* TaBi$_2$NaO$_6$ (No. 146): HSEsol calculated band gap 4.22 eV
* antifluorite Rb$_2$O: DFT-HSE06 calculated band gap 2.69 eV
* TlPt$_3$ (No. 221): HISS calculated band gap 0.00 eV
* Mg4Si3GeN8 (P1): PBE0 calculated band gap 5.89 eV
* Ga$_2$Ni$_9$Ge (No. 164): PBEsol+DMFT calculated band gap 0.00 eV
* Au$_4$MnHf (No. 123): HSE12s calculated band gap 0.00 eV
* ordered MgS$_{0.6}$Te$_{0.4}$ (No. 44): DFT-HSE06 calculated band gap 2.58 eV
* VInO$_4$ (No. 63), -0.75% biaxial strain in the (100) plane: DFT-HSE06 calculated band gap 4.71 eV
* HgPb$_2$O$_2$Cl$_2$ (No. 12): DD-r2SCANH calculated band gap 4.10 eV
* Sn5SiN8 (Pm): MVS calculated band gap 1.48 eV
* Mg6SSe2Te3 (Pm): DFT (LDA) calculated band gap 1.97 eV
* Ba$_4$P$_2$IBr (No. 10): DD-r2SCANH calculated band gap 2.49 eV
* ordered MoS$_{1.25}$Se$_{0.75}$ (No. 8): GFN1-xTB (tight binding) (remark: doubtful: it relaxed to a cell whose proportions differ from the given one's by over 8%) calculated band gap 0.93 eV
* Ca$_2$H$_2$O$_2$ClBr (No. 156), on the lattice of Pb2H2O2ClBr: DFT-HSE06 calculated band gap 5.33 eV
* LiO$_2$ (No. 71): DFT (LDA) calculated band gap 0.00 eV
* CuPS$_3$ (No. 136), +3.6% uniaxial strain along [001], other dimensions held: DFT-HSE06 calculated band gap 2.27 eV [experiment: unstrained CuPS3 (P42/mnm): band gap 2.2 eV (298 K, UV-vis diffuse reflectance)]